Calculated properties

| compound | symmetry | case | method | remark | average volume per atom [A^3/atom] | measured |
|---|---|---|---|---|---|---|
| Al3SbAs2 | P-3m1 | - | DFT (r2SCAN) | - | 19.9 | - |
| MoCo2Pt | I4/mmm | at a pressure of 7.5 GPa | EAM (force field) | doubtful | 12.6 | - |
| VPt5Ag2 | I4/mmm | - | DFT (PBEsol) | - | 15.1 | - |
| ZnV2Se4 | C2/m | - | PET-OMAD-S (machine-learned potential) | - | 17.8 | - |
| UCr2 | Imma | - | SevenNet-0 (machine-learned potential) | - | 15.1 | - |
| Mo4GaGeC2 | P-6m2 | [0001] axis strained uniaxially by -3% | DFT (PBEsol) | - | 13.0 | - |
| Ru4CoCu3Al8 | Amm2 | - | optPBE-vdW | - | 13.4 | - |
| NaSrPbNbO6 | F-43m | - | hybrid DFT (HSE06) | - | 13.5 | - |
| Ni5GaP | P4/mmm | +0.8% biaxial strain in the (100) plane | DFT (r2SCAN) | - | 11.3 | - |
| In2Ga3Al3N8 | P3m1 | - | PET-OMat-S (machine-learned potential) | - | 12.3 | - |
| TlKIn2O2 | Cm | - | MACE-MPA-0 (machine-learned potential) | - | 23.8 | - |
| Mg3Cd3S4Se2 | P3m1 | under biaxial strain of +1.5% in the (0001) plane | PET-OMat-S (machine-learned potential) | - | 26.3 | - |
| Ti4HfSiN2 | P-6m2 | - | r2SCAN+rVV10 | - | 13.4 | - |
| Cd2Hg2Se3S | Pm | - | DFT-LDA | - | 26.3 | - |
| iodine | I4/mmm | - | r2SCAN+D3(BJ) | - | 38.5 | I (Cmce): volume 41.15 Å³/atom (100 K, diffraction) |
| Eu3Mg4Y | P4/mmm | - | hybrid DFT (HSE06) | - | 33.0 | - |
| ordered GeS0.8Se0.2 | I4/m | - | DFT (PBEsol) | - | 19.5 | - |
| CoBiS3 | C2/m | - | r2SCAN+rVV10 | - | 21.9 | - |
| Sn2TiSe5Te | P3m1 | - | r2SCAN+rVV10 | - | 26.0 | - |
| Zr2Ti3Ge4 | P21/c | at a pressure of 4 GPa | PET-MAD-S 1.6 (machine-learned potential) | - | 16.6 | - |
| CePtSi | I41md | - | DFT (PBEsol) | - | 20.2 | - |
| Hg2ZnSb2 | P3m1 | under biaxial strain of -1% in the (0001) plane | DFT (PBEsol) | - | 24.8 | - |
| NiAu2InBi | P3m1 | - | hybrid DFT (HSE06) | - | 22.7 | - |
| Hf3Zr3VBi2 | P-62m | - | hybrid DFT (HSE06) | - | 22.3 | - |
| pyrochlore indium germanate | - | - | DFT (PBEsol) | - | 10.5 | In2Ge2O7 (C2/m): volume 12.73 Å³/atom (300 K, diffraction) |
| Ta4Co7Ag | R-3m | - | DFT (PBEsol) | - | 12.8 | - |
| C9H11ClN2O | P-1 | at a pressure of 1 GPa | rVV10 | - | 9.2 | C9H11ClN2O (P-1) at ambient pressure: volume 10.41 Å³/atom (293 K, diffraction) |
| Ba3Ga2O6 | I4/mmm | at a pressure of 20 GPa | SevenNet-l3i5+D3(BJ) (machine-learned potential) | - | 13.6 | - |
| SrMgCdSi2 | P42/mmc | - | PET-OMat-S (machine-learned potential) | - | 22.7 | - |
| C2H6Zn | P21/c | at a pressure of 6 GPa | HSE06+D3 | - | 7.3 | - |
| Hf2TlC | P63/mmc | [0001] axis strained uniaxially by +3% | DFT (r2SCAN) | - | 18.0 | - |
| Cs2TaOBr5 | I4mm | - | DFT (PBEsol) | - | 33.3 | - |